Simulation summary

Within MS-PBEl, ReRh2 (space group Immm) is found to have a V/N of 13.8 Å^3/atom.
When ScIr (Pm-3m) is measured, the volume is 16.48 Å³/atom (diffraction). CsCl-type ScIr was studied in PET-OMAD-S (machine-learned potential), where its V/N equals 16.2 Å^3/atom.
RuCuAl2 (space group Cmmm) was studied in r2SCAN meta-GGA, where its V/N equals 13.1 Å^3/atom.
Within r2SCAN meta-GGA, Ag4Pd4Ge (space group I4/mmm) is found to have a V/N of 15.9 Å^3/atom.
Within OFR2, PdAuSn (space group I4mm) is found to have a V/N of 17.9 Å^3/atom.
CdHgS2 (space group Cm) was studied in DFT-LDA, where its V/N equals 24.6 Å^3/atom.
V2Ru (space group C2/m) was studied in DFT (PBEsol), where its V/N equals 13.0 Å^3/atom.
Within SevenNet-l3i5 (machine-learned potential), Sc3CuAl2 (space group P4/mmm) is found to have a V/N of 18.8 Å^3/atom.